First-principles data

Q: What does HSE06@PBE give for a sheet of Ge2SSe in P21/m (1 layer)?
A: The calculated smallest direct gap is 1.880 eV.
Experiment gives bulk Ge2SSe (alloy, Pnma) a smallest direct gap of 1.38 eV (polarised absorption and photoreflectance).